Experiment gives Cu2SnS3 (Cc) at ambient pressure a volume of 20.11 Å³/atom (diffraction). Within PET-OMAD-S (machine-learned potential), copper tin sulfide (Cu$_2$SnS$_3$) (Imm2) (under 6 GPa pressure) is found to have a volume of 18.2 Å³ per atom. Within r²SCAN, Ti$_6$SeO$_5$ (P$\bar{6}$2m) (+1% (10$\bar{1}$0) biaxial strain) is found to have a volume of 11.0 Å³ per atom. sodium lithium titanium sulfide (NaLi$_3$TiS$_4$) (P$\bar{4}$3m) was studied in PBEsol, where its volume equals 22.5 Å³ per atom. SbTeS (C2/m) was studied in PET-OMAD-S (machine-learned potential) (remark: doubtful: it relaxed to a cell whose proportions differ from the given one's by over 8%), where its volume equals 27.3 Å³ per atom. MgLa3Y2 (P4/mmm) (-0.75% uniaxial strain along [110]) was studied in r²SCAN (remark: doubtful: it relaxed to a cell whose proportions differ from the given one's by over 8%), where its volume equals 34.3 Å³ per atom. ZnHf$_2$In$_3$ intermetallic (P2/m) was studied in SevenNet-0 (machine-learned potential) (remark: doubtful: it relaxed to a cell whose proportions differ from the given one's by over 8%), where its volume equals 20.9 Å³ per atom. ZnHgWO4 (Cc) was studied in r²SCAN, where its volume equals 14.9 Å³ per atom. ordered Na$_{0.5}$Li$_{0.5}$Cl (Amm2) was studied in HSE06, where its volume equals 24.0 Å³ per atom. Within PBEsol, In$_3$PSb$_2$ (P3m1) is found to have a volume of 31.4 Å³ per atom. Within mBEEF, lanthanum gallium aluminum germanide (La$_2$GaAl$_2$Ge) (P$\bar{6}$m2) (+0.5% (0001) biaxial strain) is found to have a volume of 24.0 Å³ per atom. Al$_4$AsSbBi$_2$ (P2/m) (under 2 GPa pressure) was studied in PET-MAD-S 1.6 (machine-learned potential), where its volume equals 22.7 Å³ per atom. KBrCl$_2$ (R$\bar{3}$m) was studied in PBEsol, where its volume equals 39.6 Å³ per atom. Within PBEsol, PtCu$_5$ intermetallic (P$\bar{6}$2m) is found to have a volume of 12.1 Å³ per atom. potassium calcium bismuth arsenide (K$_4$Ca$_4$BiAs$_3$) (I4mm) was studied in PBEsol, where its volume equals 34.4 Å³ per atom. Within HSE06, tungsten ruthenium nitride (W$_3$RuN$_4$) (P$\bar{3}$m1) is found to have a volume of 9.9 Å³ per atom. Sr₆SeSTe₄ (No. 12) was studied in PBEsol, where its volume equals 33.2 Å³ per atom. tungsten iron silicide (WFe$_3$Si$_2$) (P4/mmm) was studied in rev-vdW-DF2, where its volume equals 11.2 Å³ per atom. Zr$_2$FeRh intermetallic (P4/mmm) was studied in AM05, where its volume equals 16.3 Å³ per atom. LaRh2Zn3 (P6/mmm) was studied in HSEsol, where its volume equals 17.1 Å³ per atom. barium calcium zinc selenide (BaCaZnSe$_3$) (Cmcm) was studied in PET-OMat-S (machine-learned potential), where its volume equals 28.3 Å³ per atom. W2RhAl (I4/mmm) was studied in HSE06, where its volume equals 14.8 Å³ per atom. indium gallium zinc oxide (InGaZnO$_4$) (R3m) (-4.5% uniaxial strain parallel to [11$\bar{2}$0]) was studied in r²SCAN, where its volume equals 11.5 Å³ per atom. Within MACE-MPA-0 (machine-learned potential), lithium scandium niobium oxide (LiSc$_2$NbO$_6$) (R3) (+4.5% (0001) biaxial strain) is found to have a volume of 12.8 Å³ per atom. Within r2SCAN+D3(BJ)-ATM, Sn$_3$Si$_2$Ge$_2$C$_3$ (Cm) is found to have a volume of 16.9 Å³ per atom.